Relaxed structures from a DFT study of Gd on Nb's site in LiNbO3 (R3c)

They can include metastable forms and reference structures, such as a clean host or a free molecule. Learned potentials proposed many of the starting structures, and made any amorphous part.

A periodic cell (GdLi16Nb15O48, charge -2), relaxed in r2SCAN with forces of up to 0.26 eV/Å left:
80
Lattice="-5.1376 -8.8986 0 -10.2753 0 0 -5.1376 -2.9662 -9.2559" pbc="T T T"
Li -15.435 -11.834 -9.249
Li -5.143 -2.963 -9.206
Nb -17.962 -10.361 -8.559
Nb -12.872 -10.369 -8.556
Nb -15.409 -5.962 -8.557
Nb -10.276 -5.93 -8.539
O -9.377 -10.452 -7.78
O -14.637 -4.462 -7.772
O -6.82 -2.893 -7.775
O -14.545 -10.546 -7.676
O -17.277 -8.832 -7.671
O -12.17 -8.821 -7.679
O -14.429 -7.324 -7.669
O -9.3 -7.307 -7.67
O -11.96 -6.095 -7.671
O -6.831 -6.132 -7.684
O -9.576 -4.394 -7.669
O -11.835 -2.847 -7.677
Li -15.414 -8.903 -6.933
Li -10.311 -8.893 -6.915
Li -7.692 -4.482 -6.93
Li -12.824 -4.416 -6.928
Nb -12.836 -7.393 -6.221
Nb -7.735 -7.411 -6.221
Nb -10.269 -2.987 -6.219
Gd -5.139 -2.969 -6.202
O -8.689 -8.812 -5.363
O -13.564 -5.874 -5.356
O -8.586 -3.115 -5.353
O -16.08 -10.327 -5.339
O -11.101 -10.076 -5.311
O -13.848 -8.758 -5.342
O -16.327 -7.61 -5.334
O -11.18 -7.497 -5.345
O -8.48 -5.932 -5.346
O -6.285 -4.575 -5.317
O -11.174 -4.377 -5.344
O -13.449 -3.152 -5.318
Li -17.94 -10.378 -4.63
Li -12.878 -10.348 -4.61
Li -5.159 -5.97 -4.608
Li -10.277 -5.937 -4.55
Nb -10.328 -8.957 -3.94
Nb -15.414 -8.896 -3.923
Nb -7.633 -4.459 -3.943
Nb -12.871 -4.374 -3.942
O -9.601 -7.353 -3.074
O -11.85 -5.808 -3.071
O -9.384 -4.64 -3.074
O -4.271 -4.603 -3.05
O -6.818 -9.08 -3.041
O -11.965 -9.037 -2.96
O -14.733 -7.35 -3.043
O -6.748 -5.838 -2.958
O -12.121 -2.922 -2.959
O -6.994 -2.899 -3.043
O -9.28 -1.361 -3.041
O -4.157 -1.396 -3.045
Li -12.826 -7.359 -2.301
Li -7.763 -7.419 -2.299
Li -10.245 -3.013 -2.294
Li -5.137 -2.967 -2.255
Nb -10.28 -5.933 -1.698
Nb -5.143 -5.935 -1.601
Nb -7.713 -1.477 -1.599
Nb -2.566 -1.479 -1.599
O -8.428 -8.833 -0.769
O -11.286 -7.284 -0.759
O -13.716 -6.083 -0.766
O -8.608 -6.132 -0.755
O -10.942 -4.388 -0.758
O -8.692 -2.883 -0.772
O -13.547 -8.857 -0.716
O -6.113 -7.299 -0.72
O -5.822 -4.383 -0.718
O -3.57 -2.845 -0.717
O -6.033 -1.663 -0.711
O -11.177 -1.644 -0.716
Li -7.722 -4.48 -0.008
Li -12.816 -4.444 -0.002

A periodic cell (GdLi16Nb15O48), relaxed in r2SCAN with forces of up to 0.20 eV/Å left:
80
Lattice="-5.1376 -8.8986 0 -10.2753 0 0 -5.1376 -2.9662 -9.2559" pbc="T T T"
Li -12.828 -7.385 -9.221
Li -7.704 -7.415 -9.226
Nb -17.721 -10.33 -8.657
Nb -15.443 -5.974 -8.58
Nb -12.831 -10.352 -8.511
Nb -10.258 -5.952 -8.539
O -14.737 -4.455 -7.792
O -11.662 -2.871 -7.801
O -6.77 -2.891 -7.755
O -17.214 -8.819 -7.667
O -14.43 -7.31 -7.676
O -9.299 -7.347 -7.676
O -11.967 -6.083 -7.7
O -6.865 -6.122 -7.706
O -9.566 -4.426 -7.657
O -14.48 -10.526 -7.627
O -12.144 -8.804 -7.624
O -8.941 -10.679 -7.242
Li -12.854 -4.346 -7.086
Li -7.764 -4.521 -6.951
Li -15.378 -8.868 -6.879
Li -10.299 -8.853 -6.777
Nb -7.731 -7.379 -6.213
Nb -12.856 -7.33 -6.247
Nb -10.271 -2.97 -6.234
Gd -5.314 -3.078 -6.11
O -13.48 -2.485 -6.054
O -8.524 -5.911 -5.354
O -13.584 -5.689 -5.428
O -8.587 -3.162 -5.368
O -16.022 -10.303 -5.347
O -11.112 -10.065 -5.312
O -13.847 -8.666 -5.324
O -8.735 -8.705 -5.322
O -16.339 -7.61 -5.317
O -11.235 -7.45 -5.315
O -11.338 -4.282 -5.341
O -6.312 -4.729 -5.243
Li -7.654 -10.235 -4.657
Li -12.903 -10.32 -4.586
Li -15.406 -6.023 -4.564
Li -10.257 -5.934 -4.606
Nb -15.418 -8.89 -3.912
Nb -10.362 -8.946 -3.933
Nb -12.804 -4.574 -3.865
Nb -7.661 -4.5 -3.923
O -12.245 -2.903 -3.161
O -6.832 -9.087 -3.06
O -9.635 -7.327 -3.05
O -9.475 -4.649 -3.089
O -4.28 -4.598 -3.101
O -7.023 -2.927 -3.066
O -4.191 -1.395 -3.063
O -14.736 -7.322 -3.036
O -9.285 -1.347 -3.035
O -11.995 -9.051 -2.948
O -11.944 -5.895 -2.948
O -6.799 -5.855 -2.87
Li -12.894 -7.485 -2.267
Li -7.759 -7.49 -2.311
Li -10.311 -2.962 -2.338
Li -5.161 -2.986 -2.261
Nb -10.14 -5.903 -1.668
Nb -5.171 -5.962 -1.581
Nb -7.719 -1.494 -1.578
Nb -2.615 -1.494 -1.637
O -8.38 -8.837 -0.759
O -11.175 -7.327 -0.754
O -10.989 -4.446 -0.767
O -8.713 -2.898 -0.778
O -11.196 -1.734 -0.818
O -13.532 -8.869 -0.653
O -8.536 -6.1 -0.709
O -5.809 -4.406 -0.718
O -3.58 -2.868 -0.74
O -6.029 -1.705 -0.734
O -6.056 -7.329 -0.648
O -13.751 -6.174 -0.637
Li -10.312 -0.144 -0.016
Li -5.091 -0.057 -0.015

A periodic cell (GdLi16Nb15O48, charge +2), relaxed in r2SCAN with forces of up to 0.50 eV/Å left:
80
Lattice="-5.1376 -8.8986 0 -10.2753 0 0 -5.1376 -2.9662 -9.2559" pbc="T T T"
Nb -17.933 -10.362 -8.632
Nb -10.278 -5.884 -8.601
Nb -12.887 -10.382 -8.54
Nb -15.411 -5.922 -8.53
O -9.402 -10.51 -7.912
O -9.235 -7.252 -7.778
O -14.599 -10.547 -7.694
O -17.319 -8.85 -7.661
O -14.433 -7.339 -7.659
O -11.959 -6.202 -7.73
O -14.575 -4.487 -7.656
O -11.911 -2.865 -7.693
O -6.941 -2.948 -7.731
O -6.804 -6.111 -7.618
O -9.66 -4.395 -7.637
O -12.109 -8.975 -7.496
Li -10.184 -8.823 -7.415
Li -12.705 -4.537 -7.059
Li -15.472 -8.913 -6.955
Li -7.8 -4.485 -6.883
Gd -5.202 -2.966 -6.421
Nb -12.954 -7.371 -6.28
Nb -7.755 -7.397 -6.294
Nb -10.327 -2.907 -6.274
O -8.925 -8.851 -5.513
O -16.112 -10.266 -5.382
O -8.525 -5.958 -5.356
O -13.555 -5.83 -5.373
O -11.467 -4.212 -5.377
O -13.85 -8.757 -5.33
O -16.416 -7.622 -5.318
O -11.207 -7.41 -5.343
O -6.309 -4.487 -5.323
O -8.711 -3.171 -5.333
O -3.482 -2.813 -4.916
Li -7.609 -10.079 -4.694
Li -10.317 -5.652 -4.702
Li -5.185 -5.92 -4.6
Li -7.981 -1.528 -4.484
Nb -10.3 -8.503 -4.058
O -4.611 -2.325 -4.06
Nb -7.652 -4.523 -3.963
Nb -15.424 -8.874 -3.926
Nb -12.792 -4.504 -3.814
O -11.866 -9.206 -3.258
O -4.11 -1.268 -3.204
O -6.84 -9.138 -3.05
O -9.453 -4.696 -3.072
O -4.256 -4.702 -3.064
O -7.074 -2.94 -3.061
O -9.297 -1.36 -3.059
O -14.739 -7.374 -3.032
O -11.827 -5.91 -3.046
O -6.752 -5.866 -2.987
O -9.475 -7.359 -2.94
O -12.121 -3.01 -2.858
Li -10.193 -3.003 -2.381
Li -12.837 -7.451 -2.297
Li -7.636 -7.451 -2.222
Li -5.214 -3.135 -2.232
Nb -5.141 -5.95 -1.608
Nb -10.231 -5.833 -1.577
Nb -7.699 -1.522 -1.65
Nb -2.471 -1.489 -1.551
O -13.465 -8.819 -0.867
O -8.427 -8.85 -0.803
O -11.255 -7.273 -0.784
O -13.722 -6.075 -0.779
O -5.825 -4.395 -0.755
O -3.594 -2.816 -0.781
O -6.016 -1.661 -0.774
O -6.162 -7.296 -0.711
O -8.59 -6.06 -0.664
O -10.974 -4.353 -0.683
O -8.704 -2.844 -0.744
O -11.126 -1.59 -0.625
Li -15.31 -8.794 -0.187
Li -10.281 -8.864 -0.089
Li -7.668 -4.401 -0.061
Li -2.616 -4.433 -0.033

A periodic cell (GdLi16Nb15O48, charge +4), relaxed in r2SCAN with forces of up to 0.28 eV/Å left:
80
Lattice="-5.1376 -8.8986 0 -10.2753 0 0 -5.1376 -2.9662 -9.2559" pbc="T T T"
Li -12.809 -7.456 -9.19
Li -5.081 -2.979 -9.069
Nb -17.718 -10.279 -8.721
Nb -12.772 -10.403 -8.478
Nb -15.307 -5.914 -8.48
Nb -10.3 -5.841 -8.545
Li -10.361 -8.677 -8.098
O -9.212 -7.218 -7.763
O -11.785 -2.818 -7.763
O -17.258 -8.788 -7.711
O -14.542 -10.449 -7.617
O -12.216 -8.8 -7.643
O -11.916 -6.13 -7.589
O -6.818 -6.006 -7.64
O -14.651 -4.41 -7.608
O -9.602 -4.354 -7.607
O -9.219 -10.479 -7.489
O -14.444 -7.298 -7.537
O -6.704 -2.712 -7.4
Li -12.753 -4.423 -7.194
Li -7.68 -4.327 -6.859
Li -15.456 -8.829 -6.842
O -9.732 -9.529 -6.495
Nb -7.675 -7.211 -6.385
Nb -10.215 -2.778 -6.365
Nb -12.903 -7.429 -6.167
Gd -4.994 -3.03 -5.912
O -8.721 -8.963 -5.617
O -11.695 -4.062 -5.455
O -12.991 -3.332 -5.405
O -16.117 -10.291 -5.325
O -13.878 -8.79 -5.259
O -16.438 -7.653 -5.308
O -11.176 -7.702 -5.28
O -8.555 -5.995 -5.286
O -6.318 -4.583 -5.255
O -8.741 -3.219 -5.285
O -13.541 -5.931 -5.214
Li -15.465 -6.055 -4.591
Li -10.274 -6.041 -4.481
Li -12.791 -1.525 -4.529
Li -8.065 -1.577 -4.397
Nb -15.521 -8.912 -3.887
Nb -10.404 -8.827 -3.886
Nb -7.676 -4.525 -3.91
O -4.579 -1.706 -3.874
Nb -12.879 -4.563 -3.688
O -9.501 -4.731 -3.072
O -6.989 -9.184 -3.047
O -12.046 -9.128 -3.023
O -14.829 -7.368 -3.029
O -11.828 -5.941 -3.013
O -4.362 -4.607 -3.04
O -7.15 -2.932 -3.031
O -9.384 -1.348 -2.954
O -9.524 -7.532 -2.932
O -6.817 -5.883 -2.876
O -12.195 -2.982 -2.878
Li -12.927 -7.461 -2.363
Li -10.255 -3.028 -2.378
Li -5.204 -2.922 -2.344
Li -7.752 -7.497 -2.213
Nb -5.204 -5.961 -1.612
Nb -10.168 -5.812 -1.579
Nb -7.782 -1.476 -1.555
Nb -2.426 -1.484 -1.483
O -11.206 -7.328 -0.795
O -3.64 -2.767 -0.802
O -13.761 -6.128 -0.727
O -8.569 -6.114 -0.679
O -10.96 -4.388 -0.654
O -8.709 -2.896 -0.665
O -6.06 -1.678 -0.743
O -13.553 -8.857 -0.62
O -8.344 -8.849 -0.643
O -5.798 -4.479 -0.59
O -11.107 -1.6 -0.586
O -6.052 -7.306 -0.53
Li -10.24 -8.919 -0.108
Li -2.637 -4.392 -0.083

A periodic cell (GdLi16Nb15O48, charge -1, atomic moments summing to 0.9 μB), relaxed in r2SCAN with forces of up to 0.28 eV/Å left:
80
Lattice="-5.1376 -8.8986 0 -10.2753 0 0 -5.1376 -2.9662 -9.2559" pbc="T T T"
Li -15.44 -11.836 -9.248
Li -10.272 -11.832 -9.221
Li -17.974 -7.424 -9.237
Nb -17.952 -10.366 -8.568
Nb -12.884 -10.392 -8.582
Nb -15.427 -5.919 -8.552
Nb -10.274 -5.926 -8.536
O -9.372 -10.448 -7.785
O -6.808 -2.886 -7.776
O -14.546 -10.552 -7.683
O -17.285 -8.829 -7.671
O -12.187 -8.821 -7.736
O -14.45 -7.332 -7.67
O -9.282 -7.305 -7.673
O -6.818 -6.123 -7.667
O -14.644 -4.449 -7.724
O -9.566 -4.396 -7.673
O -11.828 -2.847 -7.682
O -11.94 -6.117 -7.648
Li -10.299 -8.867 -7.01
Li -15.455 -8.932 -6.944
Li -7.693 -4.471 -6.923
Li -12.81 -4.425 -6.903
Nb -12.935 -7.441 -6.296
Nb -7.74 -7.431 -6.213
Nb -10.268 -2.991 -6.224
Gd -5.134 -2.935 -6.211
O -11.167 -9.947 -5.376
O -13.875 -8.787 -5.357
O -11.184 -7.689 -5.386
O -13.509 -5.923 -5.356
O -11.172 -4.392 -5.357
O -8.579 -3.117 -5.363
O -16.085 -10.339 -5.34
O -8.689 -8.83 -5.342
O -16.328 -7.615 -5.333
O -8.475 -5.938 -5.34
O -6.267 -4.549 -5.322
O -13.461 -3.181 -5.319
Li -12.926 -10.347 -4.577
Li -5.156 -5.964 -4.598
Li -12.798 -1.501 -4.627
Li -10.258 -5.913 -4.536
Nb -7.624 -4.459 -3.955
Nb -15.435 -8.9 -3.916
Nb -12.85 -4.384 -3.943
Nb -10.258 -8.898 -3.84
O -14.733 -7.362 -3.05
O -9.556 -7.342 -3.068
O -11.81 -5.834 -3.102
O -9.377 -4.639 -3.067
O -4.25 -4.631 -3.062
O -6.984 -2.876 -3.076
O -4.172 -1.445 -3.074
O -6.839 -9.098 -3.046
O -6.733 -5.823 -2.967
O -12.109 -2.932 -2.956
O -9.275 -1.354 -3.039
O -11.929 -9.035 -2.948
Li -12.818 -7.365 -2.307
Li -7.719 -7.403 -2.273
Li -10.22 -2.993 -2.32
Li -5.137 -3.008 -2.253
Nb -10.292 -5.88 -1.669
Nb -5.13 -5.942 -1.603
Nb -7.709 -1.483 -1.594
Nb -2.558 -1.497 -1.595
O -8.44 -8.847 -0.785
O -11.275 -7.273 -0.764
O -13.705 -6.09 -0.773
O -8.613 -6.134 -0.774
O -8.696 -2.879 -0.758
O -13.539 -8.859 -0.72
O -6.12 -7.307 -0.743
O -10.964 -4.368 -0.741
O -5.803 -4.383 -0.731
O -3.56 -2.852 -0.72
O -6.034 -1.673 -0.704
O -11.172 -1.633 -0.698
Li -7.702 -4.493 -0.055

A periodic cell (GdLi16Nb15O48, charge +1, atomic moments summing to 0.9 μB), relaxed in r2SCAN with forces of up to 0.36 eV/Å left:
80
Lattice="-5.1376 -8.8986 0 -10.2753 0 0 -5.1376 -2.9662 -9.2559" pbc="T T T"
Li -10.195 -3.078 -9.251
Li -17.968 -7.416 -9.223
Li -12.806 -7.396 -9.215
Nb -17.632 -10.327 -8.742
Nb -15.427 -5.964 -8.567
Nb -12.846 -10.359 -8.509
Nb -10.246 -5.976 -8.544
O -14.705 -4.436 -7.758
O -17.242 -8.85 -7.664
O -14.435 -7.304 -7.654
O -9.287 -7.35 -7.662
O -11.956 -6.144 -7.706
O -6.848 -6.133 -7.69
O -9.597 -4.426 -7.655
O -11.749 -2.891 -7.745
O -6.805 -2.913 -7.729
O -14.517 -10.546 -7.64
O -12.169 -8.828 -7.606
O -9.113 -10.551 -7.381
Li -12.793 -4.479 -7.2
Li -7.798 -4.531 -6.956
Li -15.386 -8.879 -6.866
Li -10.369 -8.767 -6.755
O -13.574 -2.062 -6.261
Nb -7.718 -7.383 -6.209
Nb -12.869 -7.341 -6.229
Nb -10.262 -2.97 -6.223
Gd -5.356 -3.086 -6.135
O -13.577 -5.694 -5.414
O -11.391 -4.257 -5.354
O -8.584 -3.174 -5.361
O -16.041 -10.316 -5.334
O -11.076 -10.079 -5.301
O -13.844 -8.695 -5.315
O -8.717 -8.715 -5.3
O -16.327 -7.625 -5.321
O -11.234 -7.466 -5.313
O -8.511 -5.917 -5.344
O -6.303 -4.729 -5.233
Li -12.885 -10.336 -4.58
Li -15.385 -6.027 -4.567
Li -10.256 -5.949 -4.622
Li -7.596 -10.171 -4.535
Nb -15.4 -8.896 -3.905
Nb -10.352 -8.948 -3.912
Nb -7.639 -4.514 -3.903
Nb -12.785 -4.593 -3.835
O -12.242 -2.901 -3.156
O -9.623 -7.322 -3.053
O -9.476 -4.629 -3.089
O -4.268 -4.601 -3.105
O -7.017 -2.933 -3.059
O -4.166 -1.4 -3.061
O -6.811 -9.095 -3.042
O -14.734 -7.323 -3.037
O -9.273 -1.35 -3.02
O -11.985 -9.06 -2.936
O -11.916 -5.911 -2.929
O -6.791 -5.867 -2.856
Li -12.905 -7.483 -2.33
Li -7.758 -7.508 -2.324
Li -5.149 -3 -2.264
Li -10.305 -2.933 -2.341
Nb -10.098 -5.856 -1.697
Nb -5.153 -5.982 -1.564
Nb -7.711 -1.501 -1.572
Nb -2.603 -1.503 -1.622
O -8.37 -8.841 -0.756
O -11.113 -7.355 -0.756
O -8.706 -2.901 -0.758
O -11.183 -1.74 -0.798
O -13.711 -6.178 -0.677
O -8.527 -6.105 -0.703
O -10.973 -4.46 -0.739
O -5.79 -4.412 -0.722
O -3.566 -2.875 -0.725
O -6.026 -1.713 -0.723
O -13.512 -8.868 -0.631
O -6.034 -7.328 -0.603
Li -10.299 -0.142 -0.034

A periodic cell (GdLi16Nb15O48, charge +3, atomic moments summing to 0.9 μB), relaxed in r2SCAN with forces of up to 0.42 eV/Å left:
80
Lattice="-5.1376 -8.8986 0 -10.2753 0 0 -5.1376 -2.9662 -9.2559" pbc="T T T"
Li -12.804 -7.461 -9.184
Li -15.311 -2.938 -9.168
Nb -17.886 -10.328 -8.633
Nb -12.77 -10.388 -8.508
Nb -15.293 -5.926 -8.52
Nb -10.287 -5.879 -8.542
O -9.303 -10.622 -7.814
Li -10.237 -8.858 -7.819
O -11.77 -2.838 -7.793
O -17.295 -8.812 -7.672
O -9.227 -7.259 -7.728
O -6.814 -5.992 -7.666
O -14.543 -10.451 -7.636
O -12.17 -8.833 -7.604
O -14.441 -7.311 -7.566
O -11.93 -6.153 -7.61
O -14.631 -4.451 -7.615
O -9.618 -4.393 -7.585
O -6.747 -2.746 -7.456
Li -12.74 -4.45 -7.191
Li -15.456 -8.836 -6.862
Li -7.686 -4.323 -6.856
Nb -7.625 -7.191 -6.409
Nb -10.226 -2.765 -6.387
Nb -12.892 -7.414 -6.158
Gd -4.966 -2.945 -6.062
O -9.818 -9.318 -6.005
O -8.617 -8.904 -5.456
O -11.728 -4.04 -5.479
O -13.016 -3.3 -5.419
O -16.121 -10.281 -5.34
O -13.872 -8.794 -5.279
O -16.406 -7.629 -5.319
O -8.53 -5.983 -5.308
O -6.301 -4.493 -5.278
O -8.762 -3.214 -5.295
O -11.228 -7.584 -5.188
O -13.573 -5.908 -5.24
Li -5.205 -5.991 -4.584
Li -10.239 -6.027 -4.444
Li -12.758 -1.553 -4.445
Li -8.065 -1.578 -4.423
Nb -15.493 -8.9 -3.883
Nb -10.387 -8.851 -3.859
Nb -7.674 -4.524 -3.933
Nb -12.9 -4.555 -3.712
O -4.449 -1.664 -3.664
O -12.048 -9.165 -3.071
O -9.479 -4.755 -3.057
O -7.128 -2.925 -3.057
O -6.946 -9.169 -3.029
O -14.802 -7.371 -3.022
O -11.837 -5.905 -3.029
O -4.371 -4.616 -3.044
O -9.384 -1.376 -2.989
O -9.536 -7.519 -2.919
O -6.793 -5.882 -2.931
O -12.199 -2.976 -2.9
Li -10.259 -3.056 -2.401
Li -12.875 -7.471 -2.286
Li -5.194 -2.946 -2.334
Li -7.731 -7.473 -2.229
Nb -5.198 -5.947 -1.601
Nb -7.752 -1.521 -1.593
Nb -10.216 -5.857 -1.549
Nb -2.455 -1.486 -1.493
O -13.518 -8.869 -0.76
O -11.282 -7.305 -0.813
O -13.762 -6.094 -0.761
O -3.619 -2.805 -0.768
O -8.393 -8.871 -0.656
O -8.583 -6.111 -0.667
O -10.98 -4.386 -0.661
O -8.716 -2.919 -0.692
O -6.05 -1.692 -0.743
O -6.115 -7.327 -0.617
O -5.826 -4.451 -0.638
O -11.128 -1.596 -0.603
Li -10.314 -8.883 -0.132
Li -2.626 -4.422 -0.099

A periodic cell (GdLi16Nb15O48, charge +4), relaxed in r2SCAN with forces of up to 0.46 eV/Å left:
80
Lattice="-5.1376 -8.8986 0 -10.2753 0 0 -5.1376 -2.9662 -9.2559" pbc="T T T"
Li -12.807 -7.434 -9.195
Li -15.483 -3.156 -9.162
Nb -17.943 -10.213 -8.936
Nb -15.372 -6.026 -8.595
Nb -10.276 -5.969 -8.543
Nb -12.859 -10.416 -8.432
O -6.825 -6.199 -7.798
O -17.219 -8.926 -7.659
O -14.421 -7.369 -7.663
O -11.978 -6.211 -7.75
O -14.731 -4.474 -7.742
O -14.565 -10.626 -7.6
O -12.155 -8.88 -7.58
O -9.279 -7.245 -7.575
O -9.751 -4.343 -7.616
O -6.771 -2.92 -7.619
O -9.128 -10.592 -7.359
Li -7.791 -4.573 -7.321
O -12.232 -2.809 -7.338
Li -12.885 -4.657 -7.192
Li -15.326 -8.956 -6.89
Li -10.314 -8.858 -6.757
Nb -7.555 -7.585 -6.386
O -13.264 -2.281 -6.434
Nb -12.848 -7.39 -6.234
Nb -10.194 -2.975 -6.112
Gd -5.259 -3.245 -6.03
O -13.518 -5.711 -5.499
O -7.956 -5.643 -5.508
O -6.641 -4.946 -5.372
O -16.052 -10.315 -5.288
O -10.96 -10.187 -5.273
O -13.826 -8.709 -5.272
O -8.686 -8.597 -5.287
O -16.266 -7.629 -5.347
O -11.211 -7.512 -5.307
O -11.291 -4.301 -5.259
O -8.574 -3.102 -5.182
Li -12.826 -10.266 -4.577
Li -15.335 -6.067 -4.612
Li -7.616 -10.145 -4.503
Li -10.338 -5.999 -4.525
Nb -10.35 -8.957 -3.933
Nb -15.391 -8.907 -3.891
Nb -12.786 -4.537 -3.889
Nb -7.776 -4.361 -3.709
O -4.392 -4.379 -3.571
O -9.669 -7.266 -3.056
O -12.247 -2.894 -3.113
O -6.801 -9.047 -3.026
O -14.761 -7.239 -3.047
O -9.497 -4.629 -3.029
O -6.949 -2.883 -2.971
O -9.272 -1.33 -2.981
O -4.116 -1.317 -3.037
O -11.981 -9.075 -2.945
O -12 -5.869 -2.888
O -6.858 -5.838 -2.863
Li -12.924 -7.486 -2.636
Li -7.847 -7.525 -2.381
Li -5.046 -2.96 -2.321
Li -10.358 -2.936 -2.288
Nb -10.182 -5.99 -1.59
Nb -5.319 -6.011 -1.627
Nb -2.558 -1.466 -1.615
Nb -7.709 -1.467 -1.54
O -10.962 -4.464 -0.776
O -5.739 -4.374 -0.774
O -8.671 -2.907 -0.766
O -11.165 -1.746 -0.785
O -8.312 -8.807 -0.709
O -8.577 -6.139 -0.659
O -13.738 -6.007 -0.719
O -3.604 -2.781 -0.704
O -13.603 -8.809 -0.626
O -11.183 -7.435 -0.614
O -6.08 -1.606 -0.626
O -6.026 -7.298 -0.543
Li -2.523 -4.281 -0.127
Li -4.969 -0.106 -0.027

A periodic cell (GdLi16Nb15O48, charge +3, atomic moments summing to 0.9 μB), relaxed in r2SCAN with forces of up to 0.62 eV/Å left:
80
Lattice="-5.1376 -8.8986 0 -10.2753 0 0 -5.1376 -2.9662 -9.2559" pbc="T T T"
Li -15.426 -11.85 -9.23
Nb -18.078 -10.471 -8.596
Nb -12.914 -10.345 -8.558
Nb -15.31 -6.004 -8.64
Nb -10.29 -5.906 -8.565
O -6.717 -6.184 -7.773
O -14.494 -4.542 -7.775
O -6.939 -2.962 -7.825
O -14.586 -10.556 -7.657
O -9.456 -10.483 -7.717
O -17.236 -8.883 -7.703
O -14.373 -7.385 -7.699
O -11.936 -6.196 -7.663
O -12.138 -8.925 -7.567
O -9.234 -7.172 -7.561
O -9.704 -4.352 -7.642
O -11.933 -2.82 -7.635
Li -7.843 -4.599 -7.327
Li -10.261 -8.754 -7.133
Li -12.69 -4.546 -7.02
Li -15.354 -8.946 -6.912
Gd -5.286 -3.221 -6.505
Nb -7.556 -7.592 -6.432
Nb -12.914 -7.397 -6.237
Nb -10.283 -2.91 -6.21
O -7.872 -5.613 -5.57
O -6.581 -4.86 -5.464
O -8.701 -8.708 -5.354
O -11.183 -7.661 -5.367
O -13.571 -5.813 -5.388
O -11.437 -4.233 -5.357
O -16.104 -10.276 -5.337
O -13.839 -8.768 -5.321
O -16.28 -7.613 -5.35
O -8.657 -3.109 -5.276
O -3.553 -2.734 -5.079
Li -10.525 -5.855 -4.572
Li -7.572 -10.189 -4.536
Li -5.157 -6.03 -4.519
O -4.805 -2.22 -4.515
Li -7.936 -1.454 -4.474
Nb -15.415 -8.865 -3.892
Nb -10.215 -8.731 -3.945
Nb -12.865 -4.446 -3.865
Nb -7.79 -4.411 -3.772
O -11.909 -9.151 -3.163
O -9.552 -7.264 -3.068
O -9.524 -4.656 -3.12
O -4.337 -4.621 -3.122
O -6.993 -2.862 -3.08
O -6.801 -9.082 -3.011
O -14.751 -7.316 -3.02
O -11.907 -5.843 -3.045
O -6.814 -5.78 -2.951
O -12.228 -2.912 -2.951
O -9.281 -1.345 -3.033
O -4.157 -1.149 -2.795
Li -12.863 -7.445 -2.354
Li -5.116 -2.929 -2.398
Li -10.305 -2.944 -2.344
Li -7.67 -7.419 -2.247
Nb -10.318 -5.95 -1.564
Nb -5.136 -5.896 -1.587
Nb -7.682 -1.489 -1.633
Nb -2.511 -1.474 -1.519
O -13.54 -8.806 -0.79
O -8.426 -8.81 -0.767
O -11.295 -7.324 -0.751
O -10.972 -4.372 -0.795
O -8.641 -2.923 -0.84
O -6.166 -7.235 -0.726
O -13.743 -6.051 -0.712
O -8.635 -6.086 -0.707
O -5.802 -4.344 -0.716
O -11.086 -1.642 -0.713
O -6.052 -1.631 -0.702
O -3.526 -2.816 -0.639
Li -15.456 -8.838 -0.27
Li -12.81 -4.415 -0.094
Li -7.649 -4.458 -0.006

A periodic cell (GdLi16Nb15O48), relaxed in r2SCAN with forces of up to 0.29 eV/Å left:
80
Lattice="-5.1376 -8.8986 0 -10.2753 0 0 -5.1376 -2.9662 -9.2559" pbc="T T T"
Li -10.243 -11.794 -9.213
Nb -17.925 -10.36 -8.603
Nb -12.873 -10.4 -8.555
Nb -10.295 -5.872 -8.562
Nb -15.405 -5.911 -8.546
O -9.353 -10.477 -7.791
O -9.25 -7.248 -7.751
O -14.541 -10.538 -7.69
O -17.291 -8.825 -7.688
O -14.434 -7.346 -7.684
O -11.952 -6.149 -7.667
O -6.811 -6.095 -7.673
O -14.65 -4.451 -7.698
O -9.569 -4.37 -7.684
O -6.791 -2.882 -7.736
O -11.811 -2.84 -7.72
O -12.102 -8.92 -7.591
Li -10.185 -8.806 -7.341
Li -15.462 -8.943 -6.952
Li -12.797 -4.424 -6.982
Li -7.684 -4.44 -6.927
Nb -12.954 -7.447 -6.289
Nb -7.743 -7.373 -6.275
Nb -10.272 -2.986 -6.236
Gd -5.094 -2.938 -6.195
O -8.828 -8.748 -5.486
O -13.377 -3.326 -5.458
O -16.119 -10.329 -5.372
O -16.362 -7.614 -5.351
O -8.488 -5.908 -5.361
O -8.574 -3.091 -5.372
O -13.886 -8.809 -5.35
O -11.218 -7.593 -5.347
O -13.547 -5.972 -5.315
O -6.259 -4.533 -5.323
O -11.126 -4.383 -5.345
Li -12.857 -1.548 -4.775
Li -5.165 -5.969 -4.598
Li -10.274 -5.844 -4.557
Li -8.005 -1.49 -4.442
O -4.699 -1.72 -4.229
Nb -10.344 -8.649 -3.992
Nb -7.633 -4.478 -3.977
Nb -12.864 -4.421 -3.971
Nb -15.514 -8.894 -3.938
O -12.011 -9.094 -3.167
O -6.944 -9.117 -3.102
O -14.787 -7.374 -3.06
O -11.8 -5.83 -3.103
O -9.393 -4.662 -3.06
O -4.267 -4.627 -3.081
O -7.069 -2.891 -3.059
O -9.491 -7.366 -3.001
O -6.754 -5.827 -2.973
O -12.212 -2.892 -3
O -9.363 -1.353 -3.038
O -4.464 -1.414 -2.809
Li -10.264 -2.999 -2.373
Li -12.849 -7.375 -2.345
Li -7.7 -7.416 -2.226
Li -5.243 -3.09 -2.216
Nb -5.14 -5.941 -1.62
Nb -10.279 -5.838 -1.637
Nb -7.734 -1.469 -1.63
Nb -2.515 -1.495 -1.575
O -13.534 -8.819 -0.785
O -8.421 -8.842 -0.783
O -11.276 -7.278 -0.806
O -13.727 -6.077 -0.776
O -8.713 -2.847 -0.756
O -6.132 -7.294 -0.734
O -8.619 -6.09 -0.711
O -5.815 -4.378 -0.745
O -10.993 -4.34 -0.743
O -3.57 -2.82 -0.724
O -11.149 -1.612 -0.69
O -6.085 -1.647 -0.698
Li -7.699 -4.433 -0.091
Li -10.287 -8.842 -0.027
Li -2.602 -4.427 -0.016
